First-principles data

TaPd2 (Immm) was studied in PET-OMat-S (machine-learned potential) (remark: without LO-TO splitting), where its highest optical phonon frequency at Γ equals 198 cm⁻¹.
Pb3Cd2S3Te2 (No. 160) was studied in MACE-MPA-0 (machine-learned potential) (remark: without LO-TO splitting), where its highest optical phonon frequency at Γ equals 229 cm⁻¹.
Within GGA-PBEsol, MgSe2 (No. 166) (+3.6% biaxial strain parallel to (0001)) (remark: without LO-TO splitting) is found to have a highest optical phonon frequency at Γ of 271 cm⁻¹.
As measured, WS2 (P63/mmc) has a highest zone-centre phonon of 438.3 cm⁻¹ (powder, 300 K, infrared reflectance). Within r2SCAN+D3(BJ), 2H-WS2 (remark: without LO-TO splitting) is found to have a highest optical phonon frequency at Γ of 444 cm⁻¹.
GaAl2BN4 (P3m1) was studied in PET-OMAD-S (machine-learned potential) (remark: without LO-TO splitting), where its highest optical phonon frequency at Γ equals 1090 cm⁻¹.
LaRhGa6 (P4/mmm) was studied in GGA-PBEsol (remark: without LO-TO splitting), where its highest optical phonon frequency at Γ equals 261 cm⁻¹.
Ca2ZnNSb (No. 123) was studied in GGA-PBEsol (remark: without LO-TO splitting), where its highest optical phonon frequency at Γ equals 510 cm⁻¹.
Pt5SiAs (P4/mmm) was studied in HSE (remark: without LO-TO splitting), where its highest optical phonon frequency at Γ equals 252 cm⁻¹.
Mg4ZnS3Se2 (R3m) (+1% biaxial strain in the (0001) plane, other dimensions held) was studied in GGA-PBEsol (remark: without LO-TO splitting), where its highest optical phonon frequency at Γ equals 384 cm⁻¹.
Within HSE06+D3(BJ), SO3 (No. 14) (+3% equibiaxial strain in (010), other strain components zero) (remark: without LO-TO splitting) is found to have a highest optical phonon frequency at Γ of 1560 cm⁻¹.
When Cu3SbS4 (I-42m) is measured, the highest zone-centre phonon is 344 cm⁻¹ (film, Raman). Cu3SbS4 (No. 215) was studied in PET-OMAD-S (machine-learned potential) (remark: without LO-TO splitting), where its highest optical phonon frequency at Γ equals 299 cm⁻¹.
Au3In (No. 139) was studied in r²SCAN (remark: without LO-TO splitting), where its highest optical phonon frequency at Γ equals 134 cm⁻¹.
Within r²SCAN, In5Al2As5Bi2 (No. 160) (remark: without LO-TO splitting) is found to have a highest optical phonon frequency at Γ of 356 cm⁻¹.
Cd3Be2Se2Te3 (R3m) was studied in r²SCAN (remark: without LO-TO splitting), where its highest optical phonon frequency at Γ equals 494 cm⁻¹.
CdAgCu (No. 107) was studied in GGA-PBEsol (remark: without LO-TO splitting), where its highest optical phonon frequency at Γ equals 166 cm⁻¹.
In the lab, Si (Fd-3m) shows a highest zone-centre phonon of 520 cm⁻¹ (Raman scattering). Within spline MEAM (force field), open-framework Si (Si24) (No. 63) (remark: without LO-TO splitting) is found to have a highest optical phonon frequency at Γ of 613 cm⁻¹.